r2SCAN predicts that rutile NiF₂ (-0.8% biaxial strain in the (001) plane) has a volume of 10.9 Å3/atom. Experimentally, unstrained NiF2 (P42/mnm) has a volume of 11.11 Å³/atom (diffraction).
PBE predicts that Zr₂GeSiO₈ (I-4) (-3.6% uniaxial strain along [001], other dimensions held) (remark: doubtful) has a hole effective mass (harmonic mean over directions) of 2.618 m₀.
r2SCAN predicts that PtHfGe₂ (Pmn2₁) (-2% biaxial strain in the (001) plane) has a volume of 17.5 Å3/atom.
PBEsol gives HgMg₂STe₂ (P3m1) a bulk elastic modulus of 42 GPa.
r2SCAN predicts that VCoB2 (I-4m2) (at 7.5 GPa) has a volume of 8.1 Å3/atom.
PBEsol predicts that M'-type TaYO₄ (-0.8% biaxial strain in the (001) plane) has a volume of 11.9 Å3/atom. Measurements on unstrained TaYO4 (P2/c) find a volume of 12.21 Å³/atom (diffraction).
LDA gives ZnO a c33 of 233.9 GPa, a c44 of 35.62 GPa, a ν_VRH of 0.382, an isotropic aggregate VP of 6.012 km/s, a transverse wave speed cT in a polycrystalline solid of 2.627 km/s and an elastic Debye temperature θD of 391.1 K. Experiment gives ZnO (P63mc) a C33 of 209.5 GPa (300 K), a C44 of 44 GPa (wurtzite, 298 K), a Poisson's ratio of 0.358 (hexagonal, polycrystal, 293 K), a longitudinal speed of sound of 6.4 km/s (zincite), a transverse speed of sound of 2.84 km/s (Voigt-Reuss-Hill average of measured elastic constants) and a Debye temperature of 419.1 K (wurtzite, 298 K, from elastic constants, Hill average of single-crystal elastic constants, ultrasonic pulse).
HSE03 gives MoSeTe (P6₃mc) a calculated lowest direct band-gap energy E_dir of 1.485 eV.
HSE06@PBE predicts that LiKO₈I₂ (R-3m) (at 2.5 GPa) has a calculated band gap Eg of 4.03 eV.
PBEsol predicts that Zn₃Cd₃Mg₂O₈ (P3m1) (+2.4% biaxial strain in the (11-20) plane, other dimensions held) (remark: doubtful: the gap is so narrow that the bands may be inverted) has a hole effective mass (harmonic mean over directions) of 0.487 m₀.
vdW-DF2 gives Li4TaRh3O8 (R-3m) a net spin moment of 0.12 μ_B/atom.
PBE0@PBE predicts that ordered Al₀.₅Ga₀.₅N (P3m1) (-0.5% uniaxial strain along [1-100]) has a calculated band gap Eg of 4.63 eV.
PBEsol predicts that Ti₆ZrN₇ (C2/m) (-1.6% biaxial strain in the (001) plane) has a density of states within about 0.4 eV of the Fermi energy of 0.382 states/eV per atom, an energy difference ΔE with respect to the unstrained lattice of 9.356 meV atom⁻¹ and an average of the two in-plane principal stresses (tension taken as positive) of -9.744 GPa.
RPBE predicts that MnTiPb₂O₆ (P4/mmm) has a density of states within about 0.2 eV of the Fermi energy of 0.192 states/eV per atom, an electron spin polarization in an energy window around EF of 88.19 % and a largest on-site spin moment of 2.872 μB.
PBEsol predicts that Nb₄P₂O (P-6m2) (at 2 GPa) has a density of states within about 0.2 eV of the Fermi energy of 0.469 states/eV per atom.
PBEsol predicts that VTaO₅ (P2/m) has an a of 5.422 Å, a b-axis length of 3.423 Å, a lattice constant c of 11.80 Å, a density of 4.730 g/cc, a mean nearest-neighbour (NN) spacing of 1.785 Å and an angle β between the conventional lattice vectors a and c of 91.65 degrees.
PBE predicts that NiCoGeSi (Pmc2₁) (-1.5% uniaxial strain along [100]) has a longest Ni bond length in the first coordination shell of 2.792 Å and an average transverse strain of 0.605 %.
PET-OMAD-S (machine-learned potential) predicts that Cd2HgS2Se (P3m1) has a c44 of 11.66 GPa, a ν_VRH of 0.383, an isotropic aggregate VP of 3.519 km/s, a transverse wave speed cT in a polycrystalline solid of 1.533 km/s and an elastic Debye temperature θD of 173.9 K.
PBE predicts that Hf₂GeTiO₈ (P-4m2) (remark: doubtful: it includes the strain energy of another functional's geometry) has a ΔHf of -2.72 eV/atom.
GW (G0W0@PBE) predicts that ZrCaO₃ (P4mm) (on the lattice of PbZrO3) has a calculated lowest direct band-gap energy E_dir of 5.248 eV.
PBEsol gives GeSi₂O₆ (C2) (+3% biaxial strain in the (001) plane, other dimensions held) an energy difference ΔE with respect to the unstrained lattice of 5.022 meV atom⁻¹ and an average of the two in-plane principal stresses (tension taken as positive) of 2.220 GPa.
LDA predicts that Sn2SSe (R-3m) has a volume of 24.4 Å3/atom.
PBE+D4 gives K4LiGaF8 (C2/m) a volume of 15.6 Å3/atom.
SevenNet-l3i5 (machine-learned potential) predicts that Zn₂CdMgO₄ (Pm) (+1.5% shear strain between [100] and [010]) has an energy difference ΔE with respect to the unstrained lattice of 0.294 meV atom⁻¹ and a τ of 0.468 GPa.